First-principles data

Within PBEsol, HfTiCu [I4mm, tetragonal] is found to have a resistivity times mean free path, ρλ (mean over directions) of 16.98 10⁻¹⁶ Ω m², a resistivity times mean free path, ρλ (in the basal plane) of 15.05 10⁻¹⁶ Ω m², a resistivity times mean free path, ρλ (along c) of 22.83 10⁻¹⁶ Ω m², a Poisson's ratio (Hill average) of 0.305, a longitudinal speed of sound in a polycrystal of 4.665 km/s and a transverse speed of sound in a polycrystal of 2.472 km/s.

Within PBEsol, Ag₂ZnSnS₄ (silver zinc tin sulfide) [Pc, monoclinic] (-0.75% (001) biaxial strain) is found to have a lowest optical phonon at the zone centre (negative if imaginary) of 33.99 cm⁻¹.

Within PBEsol, Li₂CdGeSe₂Te₂ [C2, monoclinic] is found to have an electron effective mass of 0.15 m_e.

Within PBEsol, Ir₃Au [R3̄m, rhombohedral] (+1% (0001) biaxial strain) is found to have a density of states within about 0.2 eV of the Fermi level of 0.918 states/eV per atom, a mean Fermi velocity of 5.236 10⁵ m/s, an energy relative to the unstrained cell of 5.880 meV/atom and a mean in-plane stress, positive in tension of 6.138 GPa.

GeSi₃ [Pmma, orthorhombic] (uniaxially strained by +2% along [100]) was studied in Tersoff (force field), where its energy relative to the unstrained cell equals 3.568 meV/atom and its uniaxial stress, positive in tension equals 2.797 GPa.

SiS₂ (silicon disulfide) [P3₂21, trigonal] (at 1.5 GPa) was studied in r2SCAN+D3(BJ)-ATM, where its static dielectric constant equals 8.4.

InAlS3 [R3m] (+1.5% biaxial strain in the (0001) plane) was studied in PET-OMat-S+D3(BJ) (machine-learned potential), where its volume equals 21.9 Å³/atom.

Within PBEsol, Ba₃Sr [I4/mmm, tetragonal] is found to have a resistivity at 300 K of 76.3 μΩ cm.

NaLiPbGeS₄ [I4̄, tetragonal] was studied in PBEsol, where its mean electronic relative permittivity equals 7.518, its long-wavelength refractive index (mean over directions) equals 2.742 and its birefringence (extraordinary less ordinary index) equals 0.190.

Within r²SCAN, SrCoSi [P4/nmm] is found to have a formation energy of -0.43 eV/atom.

Within GAM, Na₂InNbO₄ [I4̄2m, tetragonal] (remark: doubtful: it relaxed to a cell whose proportions differ from the given one's by over 8%) is found to have a volume of 18.1 Å³/atom.

AuAlS₂ [C2, monoclinic] was studied in PBEsol, where its electron effective mass equals 0.31 m_e.

Within PBEsol, CsAuClF₂ [C2/m, monoclinic] is found to have a formation energy of -1.53 eV/atom.

Within HSEsol, CaReF₆ [R3̄, rhombohedral] (under biaxial strain of +2% in the (112̄0) plane, other dimensions fixed) is found to have a calculated band gap of 3.86 eV.

AlN (aluminum nitride) [R3m, rhombohedral] (uniaxially strained by +0.8% along [0001]) was studied in PBEsol, where its lowest optical phonon at the zone centre (negative if imaginary) equals 135.6 cm⁻¹, its mean lattice thermal conductivity at 300 K equals 201.1 W/(m K), its lattice thermal conductivity across the c axis at 300 K equals 223.9 W/(m K) and its mean lattice thermal conductivity at 300 K with a single isotope of each element equals 201.3 W/(m K). When unstrained AlN (2H, P63mc) is measured, the thermal conductivity is 2.85 W/(cm K). When unstrained AlN (P63mc) is measured, the thermal conductivity is 260 W/(m K) (ceramic, >99.8% purity).

ScGaN₂ [R3m, rhombohedral] was studied in PBEsol, where its formation energy equals -1.08 eV/atom.

Within r²SCAN, LuB₂C₂ [I4/mcm, tetragonal] is found to have a volume of 9.7 Å³/atom. When LuB2C2 (P4/mbm) is measured, the volume is 9.76 Å³/atom (diffraction).

CdCN2 [C2/m] was studied in PBEsol, where its bulk modulus equals 98 GPa.

Within LDA, HfSSe [P3m1, trigonal] (at 1.5 GPa) is found to have a calculated band gap of 0.00 eV.

Cd3ZnS4 [Amm2] was studied in GLLB-SC, where its calculated smallest direct gap equals 2.400 eV.

Within PBEsol, CrNi₅ [P4/mmm, tetragonal] is found to have a lowest optical phonon at the zone centre (negative if imaginary) of 115.2 cm⁻¹.

Sn₂Si₃Ge₃ [Cm, monoclinic] was studied in LDA, where its longitudinal speed of sound in a polycrystal equals 5.354 km/s, its transverse speed of sound in a polycrystal equals 3.204 km/s and its elastic Debye temperature equals 369.5 K.

Within PBEsol, MgGa₂Se₄ (magnesium gallium selenide) [P4̄2m, tetragonal] is found to have a volume of 24.8 Å³/atom.

Rb₂Ca₂H₄ClF [I4/mmm, tetragonal] was studied in SG4, where its formation energy equals -1.13 eV/atom.